First-principles data

compound & symmetry & system & theory & remark & result & measured \\
\hline
Li6PBi & P-6m2, #187 & -0.75% (0001) biaxial strain & PBEsol & - & lowest q = 0 optical phonon frequency ν_opt (minus sign if imaginary) 82.59 1/cm & - \\
NaBr2F & P4/mmm, #123 & - & LDA & doubtful: the cell is unstable against strain in DFT & elastic stiffness coefficient c11 66.52 GPa; elastic stiffness coefficient c12 0.18 GPa; elastic stiffness coefficient c13 9.69 GPa; elastic stiffness coefficient c33 141.4 GPa; elastic stiffness coefficient c44 -9.04 GPa & - \\
Sn3SeTe2 & P-3m1, #164 & - & r2SCAN & without LO-TO splitting & highest-frequency Γ mode without LO–TO splitting 141 1/cm & - \\
SnSSe & - & sheet & PBEsol & doubtful & electron affinity 5.45 eV & - \\
Zn3As2 & Pn-3m & - & PET-OMat-S (machine-learned potential) & - & E_f 0.02 eV per atom & Zn3As2 (phase not stated): formation enthalpy -32.2 kcal/mol (298 K) \\
Ta2Nb3P5 & P-6m2 & - & PET-MAD-S 1.6 (machine-learned potential) & - & K0 169 GPa & - \\
Ta2WN3 & P-62m, #189 & - & revPBE & - & lowest q = 0 optical phonon frequency ν_opt (minus sign if imaginary) 142.7 1/cm & - \\
Ga2AlN3 & P3m1, #156 & -1.5% (0001) biaxial strain & RPBE & - & theoretical minimum direct band gap 2.638 eV & Ga2AlN3 (alloy, P63mc): band gap 4.09 eV (film, photoluminescence peak) \\
K2AgInCl6 & Fm-3m, #225 & - & HSE06 & - & theoretical minimum direct band gap 2.313 eV & - \\
HfV2Si3 & Cmmm & - & PET-OMAD-S (machine-learned potential) & - & K0 151 GPa & - \\
KAlSTe & Pmm2 & at 3 GPa & PBE+D4 & - & electronic density of states near the Fermi level (within about 0.2 eV) 0.054 states/eV per atom & - \\
LaGdCu2O4 & C2/m, #12 & - & SevenNet-0 (machine-learned potential) & without LO-TO splitting & highest-frequency Γ mode without LO–TO splitting 683 1/cm & - \\